DFT results

According to r2SCAN meta-GGA, CrGaAl (space group P42/mmc) has a Cr 3d partial density of states at the Fermi level per eV per Cr atom of 0.84, a Ga 4s partial density of states at the Fermi level per eV per Ga atom of 0.054, a Ga 4p partial density of states at the Fermi level per eV per Ga atom of 0.27 and an Al 3p partial density of states at the Fermi level per eV per Al atom of 0.21.
According to r2SCAN+U shifted to the HSE06 gap, the barium cobalt indium oxide Ba2CoInO5 (space group P21) has a threshold energy for direct absorption of 1 per micrometer of 3.36 eV, a theoretical onset–gap separation (E_onset − E_gap) of 0.08 eV, a threshold energy for direct absorption of 10 per micrometer of 3.55 eV, an α_direct at λ = 589 nm of 0.00 per μm and an ideal solar cell efficiency for a 0.5 μm thick absorber with direct absorption only of 2.0 %.
At the r2SCAN+rVV10 level, La4Bi2PSe (space group P2/m) shows a plasma energy of 2.99 eV, an rms electron group velocity at E_F of 5.91 ×10⁵ m/s, a ρλ of 32.6 ×10⁻¹⁶ Ω m², a min. plasma freq. of 2.91 eV, a plasma frequency along the direction where it is highest of 3.04 eV and a product of bulk resistivity and mean free path (ρ_0λ) along the optimal axis of 31.9 ×10⁻¹⁶ Ω m².
At the r2SCAN meta-GGA level, the scandium niobium gallium nitride Sc4Nb2Ga3N3 (space group C2/c) shows an occupation n_3d per Sc atom of 1.7, a scandium 3d band centre (filled states only, Fermi level at zero) of -2.66 eV, an occupation n_4d per Nb atom of 3.8, a niobium 4d band centre (filled states only, Fermi level at zero) of -2.84 eV, an occupation n_4s per Ga atom of 1.2 and a gallium 4s band centre (filled states only, Fermi level at zero) of -6.13 eV.
At the HSE06 hybrid DFT level, ordered Cd0.25Zn0.75Se (space group Amm2) shows a theoretical band-gap energy of 2.03 eV. In the lab, Cd0.25Zn0.75Se (alloy, F-43m) shows a band gap of 2.46 eV (film, 15 K, photoluminescence).
According to r2SCAN meta-GGA, the lanthanum copper nitride La2CuN (space group Cmcm) has an enthalpy of formation of -0.81 eV/atom.
At the r2SCAN+rVV10 level, La4GePS2 (space group P2/m) shows an electric field gradient V_zz at Ge of 0.75 ×10²¹ V/m², an EFG asymmetry (Ge) of 0.10, a magnitude of C_Q(Ge) of 3.56 MHz, a highest pure quadrupole resonance frequency of germanium of 0.593 MHz, an electric field gradient V_zz at P of 0.74 ×10²¹ V/m² and an EFG asymmetry (P) of 0.50.
At the r2SCAN meta-GGA level, intermetallic Zr5TaRu4 (space group P4/mmm) shows a lightness (L*) of 78, an a* (CIELAB colour) of 1, a b* (CIELAB color) of 3 and a chroma C* of 3.
According to HSE06 hybrid DFT, Cu4MnS4 (space group I-42m) has a theoretical band-gap energy of 0.00 eV.
At the r2SCAN+rVV10 level, C14H18F6N2O2 (space group P-1) shows a magnitude of C_Q(N) of 3.83 MHz and a highest pure quadrupole resonance frequency of nitrogen of 2.97 MHz.
At the r2SCAN meta-GGA level, intermetallic Sc4Rh3Au (space group P4/mmm) shows a bulk elastic modulus of 139 GPa.
At the r2SCAN+rVV10 level, CsKSiTe2S (space group P-1) shows a nearest-neighbour bond length d(Si–S) of 2.20 Å, a nearest-neighbour bond length d(Si–Te) of 2.46 Å, a nearest-neighbour bond length d(K–S) of 3.28 Å and a nearest-neighbour bond length d(Cs–S) of 3.67 Å.